Calculated properties

According to PET-OMat-S (machine-learned potential), HfRuSi (P-62m) has a volume of 16 Å³ per atom.

According to DFT (PBEsol), cubic potassium bismuth oxide (K3BiO3) (P213) (biaxially strained by -1.5% in the (111) plane) has a volume of 20 Å³ per atom.

According to DFT-LDA, monoclinic SnGe2Se3 (C2/m) has a volume of 23 Å³ per atom.

When CsI (Pm-3m) is measured, the volume is 47.62 Å³/atom (diffraction). According to DFT (r2SCAN), CsCl-type CsI (Pm-3m) has a volume of 49 Å³ per atom.

According to PET-OMAD-S (machine-learned potential), wurtzite aluminum monophosphide has a volume of 20 Å³ per atom.

At the DFT (PBEsol) level, GaIn3N4 (Pm) shows a volume of 14 Å³ per atom.

According to DFT (PBE), Mg3CO (Cmme) (at 16 GPa) has a volume of 12 Å³ per atom.

In experiments on MoIr (Pmma), the volume is 14.64 Å³/atom (diffraction). According to MACE-MPA-0 (machine-learned potential), hexagonal MoIr intermetallic (P-6m2) has a volume of 15 Å³ per atom.

At the PET-OMat-S (machine-learned potential) level, GeHf3O8 (C2) shows a volume of 28 Å³ per atom.

When CdO (Fm-3m) is measured, the volume is 12.95 Å³/atom (diffraction). At the TPSS level, rock-salt cadmium monoxide shows a volume of 13 Å³ per atom.

At the PET-OMat-S (machine-learned potential) level, monoclinic SnGeInSb3Te8 (Pm) shows a volume of 32 Å³ per atom.

In the lab, Ti (Im-3m) shows a volume of 17.68 Å³/atom (298 K, diffraction). At the DFT (r2SCAN) level, Ti (Im-3m) shows a volume of 17 Å³ per atom.

At the GFN1-xTB (tight binding) level, rhombohedral SnGeSi4N8 (R3m) shows a volume of 9 Å³ per atom.

According to DFT-LDA, orthorhombic platinum iridium silicide (PtIrSi2) (Pmn21) (biaxially strained by -1% in the (001) plane) has a volume of 14 Å³ per atom.

Experiment gives RuTa (Pm-3m) a volume of 16.19 Å³/atom (diffraction). According to PET-OMat-S (machine-learned potential), B2 RuTa (Pm-3m) has a volume of 16 Å³ per atom.

At the MACE-MPA-0 (machine-learned potential) level, orthorhombic iron cobalt nickel boride (FeCoNi2B2) (Fmm2) shows a volume of 9 Å³ per atom.

At the PET-OMat-S (machine-learned potential) level, rhombohedral IrCo intermetallic (R-3m) (biaxially strained by -2.4% in the (0001) plane) shows a volume of 12 Å³ per atom.

Measurements on ScN (Fm-3m) find a volume of 11.46 Å³/atom (diffraction). At the DFT (PBE) level, zinc-blende ScN (F-43m) shows a volume of 15 Å³ per atom.

When Mn (I-43m) is measured, the volume is 12.20 Å³/atom (diffraction). According to MACE-MPA-0 (machine-learned potential), cubic elemental manganese (Mn) (Im-3m) (remark: not the ground state) has a volume of 11 Å³ per atom.

According to MACE-MPA-0 (machine-learned potential), rhombohedral titanium carbide (Ti4C3) (R3m) (+2% uniaxial strain parallel to [0001]) has a volume of 12 Å³ per atom.

At the DFT (PBEsol) level, monoclinic titanium nickel silicide (Ti3NiSi4) (Pm) (biaxially strained by -1.5% in the (100) plane) shows a volume of 13 Å³ per atom.

In the lab, ZrTe3 (P21/m) shows a volume of 28.95 Å³/atom (293 K, diffraction). At the rev-vdW-DF2 level, monoclinic zirconium tritelluride (ZrTe3) (P21/m) shows a volume of 29 Å³ per atom.

According to MACE-MPA-0 (machine-learned potential), orthorhombic GeSi2O6 (C222) (-1% uniaxial strain parallel to [100]) has a volume of 15 Å³ per atom.

At the PET-OMat-S (machine-learned potential) level, rhombohedral Pb2SeTe (R-3m) (biaxially strained by -0.5% in the (0001) plane) shows a volume of 33 Å³ per atom.